{"compound": "Al1 Mo1 Ti2", "space_group": "Fm-3m", "system": "(110) surface, 11.1 Å slab", "method": "PBEsol", "mean distance to the nearest neighbour [Å]": 2.662, "distance between the film's outermost nuclei [Å]": 8.872, "shortest distance between two atoms [Å]": 2.554}
{"compound": "Ca2 P1", "space_group": "R-3m", "system": "(10-11) surface, 7.1 Å slab", "method": "r²SCAN", "remark": "doubtful: it includes the strain energy of another functional's geometry", "surface energy [J/m²]": 0.59}
{"compound": "Ag2 As1 K1 O4", "space_group": "I-42m", "system": "(100) surface, 8.8 Å slab", "method": "PBEsol", "ionization potential [eV]": 5.26}
{"compound": "S6 Se1 Te3 Zn10", "space_group": "P1", "method": "PBEsol", "hole mass (harmonic mean over directions) [m_e]": 0.307, "energy of mixing from Zn5S3Se2 and Zn5S3Te2 in the C2 structure [meV/atom]": 3.384}
{"compound": "Ge3Si2C", "space_group": "P3m1", "method": "PBE+D3", "density of states within about 0.2 eV of the Fermi level [states/eV per atom]": 0.077}
{"compound": "Hf1 Mo1 Si1", "space_group": "Pnma", "system": "(001) surface, 4.1 Å slab", "method": "PBE", "work function [eV]": 4.29}
{"compound": "C54-TiSi2", "method": "PBEsol", "volume [Å³ per atom]": 13.8, "experiment": "volume = 14.14 Å³/atom (diffraction)"}
{"compound": "Ge1 Si3 Ti1 V1", "space_group": "C2", "system": "(100) surface, 8.2 Å slab", "method": "PBEsol", "mean distance to the nearest neighbour [Å]": 2.477, "distance between the film's outermost nuclei [Å]": 6.442, "shortest distance between two atoms [Å]": 2.415}
{"compound": "Al2 Se1 Te1", "space_group": "R3m", "system": "two-dimensional (2D) nanosheet, 4-layer", "method": "r2SCAN+rVV10", "remark": "doubtful", "ionization potential [eV]": 4.95}
{"compound": "O5 Ta2", "space_group": "Cmmm", "system": "(110) surface, 11.1 Å slab", "method": "PBEsol", "mean distance to the nearest neighbour [Å]": 1.905, "distance between the film's outermost nuclei [Å]": 9.561, "shortest distance between two atoms [Å]": 1.836}
{"compound": "Bi1 Sb1 Se2 Te1", "space_group": "C2/m", "method": "vdW-DF-cx", "remark": "doubtful: the gap is so narrow that the bands may be inverted", "hole mass (harmonic mean over directions) [m_e]": 0.107}
{"compound": "MnP-type PdSi", "space_group": "Pnma", "system": "(010) surface, 5.2 Å film", "method": "LDA", "work function [eV]": 4.74}
{"compound": "Bi2InSbS2Te4", "system": "neutral Bi-on-Te antisite (site 4 of 4) in a sheet, 20-atom cell", "method": "revPBE+D3(BJ)", "remark": "doubtful", "net spin moment of the cell [μB]": 0.362, "largest spin moment on one atom [μB]": 0.072}
{"compound": "Pb2SSe", "space_group": "P2/m", "system": "neutral Se vacancy (site 2 of 2), 24-atom cell", "method": "PBEsol", "mean outward shift of the defect site's first shell of neighbours [Å]": -0.104, "largest shift of a host atom [Å]": 0.128}
{"compound": "wurtzite CdTe", "space_group": "P6_3mc", "system": "neutral missing Cd atom, calculated in a cell of 36 atoms", "method": "HSEsol", "net spin moment of the cell [μB]": 2, "largest spin moment on one atom [μB]": 0.162}
{"compound": "B1 N1", "space_group": "P-6m2", "system": "two-dimensional (2D) nanosheet, 3-layer", "method": "r2SCAN+rVV10", "electron affinity [eV]": 1.05, "experiment": "B1 N1 (cubic, F-43m): electron affinity = -0.3 eV"}
{"compound": "Ag1 K1 Te1", "space_group": "P4/nmm", "system": "(100) surface, 7.1 Å slab", "method": "r2SCAN+D4", "electron affinity [eV]": 2.28}
{"compound": "Ta1 W1", "space_group": "Cmmm", "system": "(010) surface, 9.3 Å slab", "method": "PBE", "work function [eV]": 4.74}
{"compound": "TeO2", "system": "(001) film, about 9 Å thick", "method": "HSE06@PBE", "calculated band gap [eV]": 3.68}
{"compound": "Nb1 O4 Y1", "space_group": "P2/c", "method": "AM05", "calculated band gap [eV]": 3.28, "experiment": "Nb1 O4 Y1 (C2/c): band gap = 4.1 eV"}
{"compound": "Ge3 La3 Sc1", "space_group": "P-6m2", "system": "(11-20) surface, 9.4 Å slab", "method": "PBE", "mean distance to the nearest neighbour [Å]": 2.864, "distance between the film's outermost nuclei [Å]": 7.241, "shortest distance between two atoms [Å]": 2.604}
{"compound": "Bi1 Co3 In1 S2", "space_group": "R-3m", "method": "PBEsol", "lattice constant a [Å]": 5.348, "lattice constant c [Å]": 13.23}
{"compound": "rock-salt GeC", "space_group": "Fm-3m", "system": "B atom occupying a C lattice site, on 1 of 16 sublattice sites", "method": "PBEsol", "substitution energy [eV]": -0.26}
{"compound": "Al5 As4 P1", "space_group": "I-4", "method": "SevenNet-0 (machine-learned potential)", "elastic constant C44 [GPa]": 45.54, "Poisson's ratio (Hill average)": 0.291, "Vickers hardness (empirical estimate) [GPa]": 5.529, "longitudinal speed of sound in a polycrystal [km/s]": 6.070, "transverse speed of sound in a polycrystal [km/s]": 3.296, "elastic Debye temperature [K]": 385.3}
{"compound": "Ge1 Hf1 O8 Si1 Sn1", "space_group": "I-4m2", "method": "PBEsol", "hole mass (harmonic mean over directions) [m_e]": 2.230, "shear modulus (Hill average) [GPa]": 89.65, "Young's modulus (Hill average) [GPa]": 235.6, "elastic constant C11 [GPa]": 380.4, "elastic constant C12 [GPa]": 75.19, "elastic constant C13 [GPa]": 143.5}
{"compound": "In1 N3 Sc2", "system": "(001) surface slab, slab thickness ca. 10 Å, Miller indices {110} in the underlying cubic lattice, Al substitution at the outermost Sc positions", "method": "PBE", "ionization potential [eV]": 4.82}
{"compound": "wurtzite SiGe", "space_group": "P63mc", "system": "(11-20) surface, 9.9 Å film, hydrogen-capped", "method": "PBEsol", "calculated smallest direct gap [eV]": 1.646}
{"compound": "Mo1 N2 V1", "space_group": "P-3m1", "system": "(10-10) surface, 9.6 Å slab", "method": "LDA", "work function [eV]": 4.72}
{"compound": "Cd1 Hg3 Te4", "space_group": "Pmm2", "system": "Al atom occupying a Hg lattice site (site 1 of 4), on 1 of 12 sublattice sites", "method": "PET-MAD-S 1.6+D3(BJ) (machine-learned potential)", "substitution energy [eV]": -0.82}
{"compound": "Al3 As4 Ga2 Sb1", "space_group": "Cm", "system": "Zn atom occupying an Al lattice site (next to 3 As and 1 Sb), on 1 of 9 sublattice sites", "method": "RPBE", "calculated widest gap near the Fermi level [eV]": 0.594, "calculated gap between filled and empty levels [eV]": 0.000}
{"compound": "Ge1 Mo1 Si3 W1", "space_group": "P4mm", "system": "Pb atom occupying a Mo lattice site, on 1 of 4 sublattice sites", "method": "PBE", "remark": "doubtful: it includes the strain energy of another functional's geometry", "substitution energy [eV]": 7.30}
{"compound": "Ga4 P3 Sb1", "space_group": "P-43m", "method": "PBE", "volume [Å³ per atom]": 23.3}